DFT-r2SCAN gives Sc8InS4 in I4/m, #87 an electrical resistivity along the a axis at 300 K of 87 μΩ-cm and a c-axis resistivity at 300 K of 31 μΩ-cm.
As measured, LaCrAsO (P4/nmm) has a resistivity of 3800 μΩ cm (polycrystal, 300 K, four-probe). DFT-PBEsol gives LaCrAsO in P4/nmm, #129 an electrical resistivity along the a axis at 300 K of 61 μΩ-cm and a c-axis resistivity at 300 K of 2900 μΩ-cm.